## Cu2WP2Cl2, point defect Ta_W in a sheet, 1 in 4
r2SCAN results
remark: doubtful
IP: 4.59 eV

## normal spinel dizinc stannate, point defect Vac_Zn[0], 28-atom cell
PBE+D3 results
calculated max. energy gap near EF: 0.658 eV
calculated E_gap (HOMO-LUMO): 0.000 eV

## tetragonal Si2GeC [P-4m2, no. 115]
SCAN results
remark: doubtful: the cell and its end members may not have kept one structure
enthalpy of mixing ΔH_mix from the F-43m end members SiGe and SiC: 446.5 meV per atom

## trigonal CaZn2Sb2 [P-3m1, no. 164], (10-11) facet, 10.4 Å film
PBE results
average nearest-neighbor distance ⟨dNN⟩: 2.759 Å
extent of the slab's atomic coordinates along the surface normal: 7.740 Å
closest atom–atom distance: 2.618 Å

## Sn2Si5 [R3m], Sb substituting for Sn (site 1 of 4), 1 in 12
LDA results
energy of substitution: 0.58 eV

## perovskite yttrium orthochromite, (100) facet, 11.0 Å film
PET-OMat-S (machine-learned potential) results
remark: not the ground state
surface energy γ: 1.48 J/m^2

## PdNiSi2 [Pmn21], (010) surface, 5.4 Å film
PBEsol results
surface energy γ: 1.95 J/m^2

## Mg2CdZnO4 [Pm]
PBEsol results
average electron effective mass: 0.24 m₀

## pyrite-type palladium diarsenide, point defect S_As, 12.5% S
r2SCAN results
density of states within about 0.4 eV of the Fermi energy: 0.291 states/eV per atom

## romarchite (tin(II) oxide), nanosheet, 2 layers
PBEsol+D3(BJ) results
conduction band minimum below the vacuum level: 3.49 eV
observed: SnO (P4/nmm): electron affinity = 3.8 eV (printed film about 4 nm thick, UPS)

## InAlO3 [R3c]
SevenNet-0 (machine-learned potential) results
formation energy per atom: -2.25 eV per atom

## tetragonal iron monosulfide (FeS) [P4/nmm, no. 129]
r2SCAN+rVV10 results
cell volume per atom: 15.8 Å³ per atom
observed: volume = 17.03 Å³/atom (298 K, diffraction)

## orthorhombic AlGa2N3 [Imm2, no. 44], point defect Vac_Al[0], 30-atom cell
LDA results
calculated max. energy gap near EF: 1.856 eV
calculated E_gap (HOMO-LUMO): 0.332 eV
observed: AlGa2N3 (alloy, P63mc): band gap = 4.09 eV (film, photoluminescence peak)

## TiNbGe4 [F222]
r2SCAN results
cell volume per atom: 16.0 Å³ per atom

## ordered GeS1.25Se0.75, nanosheet
rSCAN results
remark: doubtful
IP: 5.87 eV

## trigonal WSSe [P-3m1, no. 164], point defect Vac_W[0], 24-atom cell
PBE+D3(BJ) results
remark: doubtful: the moment doesn't fit the electron count, so bands are partly filled on this k-mesh
net spin magnetization integrated over the cell: 1.125 Bohr magnetons
largest atomic spin magnetic moment: 0.161 Bohr magnetons